Calculated properties

* CdCa2H6 (I4/mmm), on the lattice of Ca2HgH6: HSEsol calculated minimum direct band gap 1.885 eV
* MgGeN2 (P3m1), +4.5% shear strain between [1-100] and [0001]: GW (G0W0@PBE) calculated minimum direct band gap 1.252 eV [measured: MgGeN2 (Pna21): band gap 4.28 eV (film, optical transmittance)]
* Ga2Sr3O5Cl2 (I4/mmm), on the lattice of Ca3Ga2O5Cl2: DFT (LDA) calculated minimum direct band gap 3.383 eV
* Mn4SeTe3 (P4mm), +1% biaxial strain in the (001) plane, other dimensions held: DFT (PBE) calculated minimum direct band gap 0.829 eV
* GaInP2 (P3m1), +1.6% biaxial strain in the (0001) plane, other dimensions held: DFT (PBE) calculated minimum direct band gap 0.544 eV [measured: unstrained GaInP2 (alloy, F-43m): band gap 1.9 eV (295 K)]
* β-Si3N4 (P63/m), +3.6% uniaxial strain along [1-100]: HSE06@PBE calculated minimum direct band gap 5.918 eV [measured: unstrained Si3N4 (c (cubic), Fd-3m): band gap 4.8 eV]
* CaSr3Se4 (Cmmm), -2.4% biaxial strain in the (001) plane: DFT (PBE) calculated minimum direct band gap 2.059 eV
* BaSrFeH6 (F-43m): GW (G0W0@PBE) calculated minimum direct band gap 2.271 eV
* NaCl-type TlI: DFT (PBE) calculated minimum direct band gap 2.224 eV [measured: TlI (Cmcm): band gap 2.8 eV]
* Sn3TiO8 (I-42m): hybrid DFT (HSE06) calculated minimum direct band gap 3.646 eV
* Cs3KBrICl2 (P4/mmm): DFT (PBEsol) calculated minimum direct band gap 4.083 eV
* GaB2N2P (P3m1), at 10 GPa: GW (G0W0@PBE) calculated minimum direct band gap 2.613 eV